Calculated properties

[B3LYP] MgZnO2 (R-3m, #166), neutral missing Zn atom, 28-atom cell (remark: doubtful: the moment doesn't fit the electron count, so bands are partly filled on this k-mesh): calculated widest gap near the Fermi level = 4.346 eV, calculated gap between filled and empty levels = 0.000 eV, net spin moment of the cell = 1.5 μB, largest spin moment on one atom = 0.123 μB; vs measured: Mg0.5Zn0.5O (alloy): band gap = 4.5 eV (film)
[revPBE] R-niobium pentoxide: volume = 15 Å³/atom; vs measured: volume = 14.64 Å³/atom (diffraction)
[r²SCAN] magnesium oxide, slab model of the (110) surface, about 10 Å thick, with Ni for the outermost Mg: ionization energy = 5.4 eV
[PBE] In3GaAs2Sb2 (P-4m2, #115), neutral missing In atom (next to 4 As), 32-atom cell: calculated gap between filled and empty levels = 0.000 eV
[PBE0@PBE] In2Al2PAs3(010) (Cm, #8), 8.2 Å film: electron affinity = 3.5 eV
[MACE-MPA-0 (machine-learned potential)] K3RbCd4Cl12 (Im-3m): volume = 29 Å³/atom
[rev-vdW-DF2] Se2S (C2, #5): mean electron mass = 0.19 m_e
[PBE] MoAl5 (R-3c): lattice constant a = 4.952 Å, lattice constant c = 26.29 Å; vs measured: a = 4.951, c = 26.23 Å (diffraction)
[MS2] rock salt indium nitride: longitudinal speed of sound in a polycrystal = 5.917 km/s, transverse speed of sound in a polycrystal = 3.393 km/s, elastic Debye temperature = 482.4 K; vs measured: InN (P63mc): Debye temperature = 660 K (calorimetric, fit over narrow temperature range, heat capacity Debye fit)
[PBE] orthorhombic TiNiSi(001) (Pnma, #62), 7.0 Å film: work function = 3.9 eV
[PBE] PdAuAl4(11-20) (R-3m, #166), 8.5 Å film: work function = 4.4 eV
[PBEsol] niobium pyrophosphate (Pa-3, #205), substitutional vanadium impurity at the Nb site, 1 in 4 (remark: doubtful): density of states within about 0.4 eV of the Fermi level = 0.379 states/eV per atom, spin polarisation near the Fermi level = 19.91 %, largest spin moment on one atom = 2.047 μB